Computed values

Compound & Symmetry & System & Method & Remark & Result & experiment \\
\hline
GaAlSc$_{3}$N$_{5}$ & Imm2, No. 44 & +2.25% biaxial strain in the (010) plane, other dimensions held & GGA-PBE & - & wavenumber of the lowest-lying optical phonon at the Brillouin zone centre (negative if imaginary) -57.49 cm-1 & - \\
Li5Cl4Br & I4/mmm & at 12 GPa & GGA-PBEsol & without LO-TO splitting & highest optical phonon frequency at Γ 460 cm-1 & LiBr0.2Cl0.8 (alloy, Fm-3m): highest zone-centre phonon = 189 cm⁻¹ (film, 295 K, far-infrared transmission minimum) \\
InY$_{4}$N$_{5}$ & R$\bar{3}$m, No. 166 & - & PBEsol0 & - & calculated electronic band gap 2.3 eV & - \\
beta-tridymite SiO$_{2}$ & - & +1.5% shear strain between [1-100] and [11-20] & HSE06@PBE & - & calculated electronic band gap 7.2 eV & unstrained SiO2 (hexagonal, P3121): band gap = 8.9 eV (direct) \\
TiHfO$_{4}$ & P2$_{1}$2$_{1}$2, No. 18 & -3% biaxial strain in the (001) plane & rSCAN & - & calculated smallest direct gap 3.090 eV & - \\
Ag$_{3}$LaSi$_{2}$ & P6/mmm, No. 191 & - & GGA-PBEsol & - & electronic density of states near the Fermi level (within about 0.2 eV) 0.435 states/eV per atom & - \\
Ni2WO6 & P42/mnm & - & PBE+U & - & heat of formation -1.5 eV per atom & - \\
Sc4Se3Te3 & P2/m & - & PBE+D3(BJ) & - & average Sc-site bond length (6 nearest neighbors) 2.809 Å & - \\